Simulation summary

Bi12GeO20 in I23 by DFT-r2SCAN (remark: of the electrons alone, at long wavelengths) → refr. index 2.38, double refraction 0.000; vs observed: refractive index = 2.54 (single crystal, at 660 nm)
L12 PdCu3 by PBE+D3 → a-axis lattice constant 3.659 Å; vs observed: a = 3.65 Å (L1_2)
Sr3Cr2O8 in R-3m, r2SCAN+U relaxed structure by r²SCAN+U with independent particles and r²SCAN+U's gap → ion-clamped dielectric constant 5.47
alpha-Ce3Al by DFT-r2SCAN → formation enthalpy -0.21 eV atom⁻¹; vs observed: formation enthalpy = -22 kcal/mol (298 K)
L10 iron platinum by optB88-vdW → total magnetic moment per atom 1.62 μB per atom; vs observed: net moment = 1.7 μB/atom
Ca10Ge16B6O51 in Pba2 by rVV10 → a-axis lattice constant 15.300 Å, cell length b 26.679 Å, lattice constant c 4.781 Å
LiCrGe2O6 in P2_1/c by BLYP → volume 11.6 Å^3/atom; vs observed: volume = 10.79 Å³/atom (295 K, diffraction)
CsCl-type YMg by rev-vdW-DF2 → B0 41 GPa; vs observed: bulk modulus = 42 GPa (Voigt average from measured stiffnesses)
D022 VNi3 in I4/mmm by MS2 → a-axis lattice constant 3.483 Å, lattice constant c 7.115 Å; vs observed: a = 3.54, c = 7.22 Å (diffraction)
AuSe (gold monoselenide) in C2/m by vdW-DF3-opt2 → formation enthalpy -0.06 eV atom⁻¹; vs observed: formation enthalpy = -3.9 kJ/mol (β, 298 K)
LiAl(PO4)(OH) in P-1 by revPBE+D3 → volume 8.9 Å^3/atom; vs observed: volume = 8.90 Å³/atom (diffraction)
rock-salt tantalum(IV) carbide by PBE+D3 → a-axis lattice constant 4.444 Å; vs observed: a = 4.44 Å (rock-salt)